DFT results

Ti2VPtC in P4/mmm
functional: DFT-r2SCAN
largest spin moment within a sphere: 0.99 μB

Heusler Co2TiSn in Fm-3m
functional: DFT-r2SCAN
net moment: 0.50 μB per atom
measured: saturation moment per atom 0.48 μB